Computed values

crystal	space group	case	experiment	functional	remark	result
YTlSnI6	P312	-	-	BLYP	-	formation enthalpy -1.20 eV per atom
wurtzite MgTe	-	+3% [11-20]/[1-100] shear strain	-	r2SCAN meta-GGA	-	minimum optical phonon frequency ω_min at the Γ point (imaginary modes negative) 40.95 cm⁻¹; relative permittivity ε_r (electronic contribution, averaged over directions) 4.953; orientationally averaged refractive index in the long-wavelength limit 2.226
BaMgF2	R-3m	-	-	DFT (PBEsol)	-	minimum optical phonon frequency ω_min at the Γ point (imaginary modes negative) 84.77 cm⁻¹
Al2ScYN4	C2/m	-	-	HSE06 hybrid DFT	-	calculated E_gap 1.91 eV
Si6Sn2CGe3	Fmm2	-	-	HSE06 hybrid DFT	-	formation enthalpy 0.29 eV per atom
VK2I3F	Immm	-	-	DFT (PBEsol)	-	minimum optical phonon frequency ω_min at the Γ point (imaginary modes negative) 34.17 cm⁻¹
ordered Mg0.25Zn0.75S0.5Te0.5	C2	-	-	HSE06 hybrid DFT	-	mean atomic volume 25.0 Å3/atom
K2CsSb	Fm-3m	-	-	DFT (PBEsol)	without LO-TO splitting	ω_max(Γ) 110 cm⁻¹
ZnNaCl3	R-3	-	-	DFT-LDA	-	formation enthalpy -1.65 eV per atom
Al3Co2Ti	P4/mmm	-	-	DFT (PBEsol)	-	basal-plane ρλ 13.87 10⁻¹⁶ Ω m²; ρλ along the c-axis 15.82 10⁻¹⁶ Ω m²; Poisson's ratio (Voigt–Reuss–Hill average) 0.239; polycrystalline longitudinal sound velocity 7.391 km/s; polycrystalline transverse sound velocity 4.330 km/s; Debye characteristic temperature from elastic data 612.2 K
AgZnVSO3	P1	-	-	HSE06 hybrid DFT	-	calculated direct band gap 3.265 eV
Sn2NbS2Se4	P3m1	-	-	rVV10	-	crystallographic density D_x 5.330 g/cm3; ⟨d_NN⟩ 2.667 Å; a-axis length 3.749 Å; c-axis lattice parameter 18.18 Å; mean distance between the niobium site and the 6 closest atoms 2.630 Å
ordered Cd0.5Zn0.5S0.75Te0.25	R3m	-	-	Stillinger-Weber (force field)	-	minimum optical phonon frequency ω_min at the Γ point (imaginary modes negative) 48.90 cm⁻¹
Ga3Nb	I4/mmm	uniaxial [001] strain of +1.6%	-	HSEsol	-	minimum optical phonon frequency ω_min at the Γ point (imaginary modes negative) 90.41 cm⁻¹
LiO	P-6m2	-	LiO (P63/mmc): optical gap 3.0 eV (powder, 295 K, UV/Vis diffuse reflectance)	r2SCAN meta-GGA	-	calculated direct band gap 2.829 eV
ilmenite SnMgO3	-	-	-	DFT (PBEsol)	-	arithmetic mean of the Voigt and Reuss shear moduli 78.68 GPa; E_Hill 201.4 GPa; single-crystal elastic constant C11 288.9 GPa; single-crystal elastic constant C12 124.2 GPa; single-crystal elastic constant C13 83.63 GPa; single-crystal elastic constant C33 228.9 GPa
PbSi4C	Imm2	-	-	SCAN	doubtful: it includes the strain energy of another functional's geometry	formation enthalpy 0.49 eV per atom
ordered Si1.5Ge0.5C	I-4m2	+1.5% isotropic strain within the (100) plane	-	r2SCAN meta-GGA	-	mean atomic volume 13.4 Å3/atom
ordered BeCdS0.5Te1.5	Pmm2	-	-	r2SCAN meta-GGA	-	electron band mass 0.20 m0
ordered Hg0.5Cd0.5Se0.75Te0.25	Pm	+1.5% isotropic strain within the (100) plane	-	r2SCAN meta-GGA	-	mean atomic volume 31.3 Å3/atom
Nb2Li2Se3O	P3m1	-	-	DFT-LDA	-	calculated E_gap 0.56 eV
NiV5	P2/m	+1.5% (001) biaxial strain, out-of-plane dimension fixed	-	DFT (PBEsol)	doubtful: it relaxed to a cell whose proportions differ from the given one's by over 8%; without LO-TO splitting	ω_max(Γ) 289 cm⁻¹
Ga2In5As3Sb4	R3m	-	-	r2SCAN meta-GGA	-	calculated E_gap 0.00 eV
FeCo2Pt6Ni3	C2/m	-	-	SevenNet-0 (machine-learned potential)	-	compression modulus 223 GPa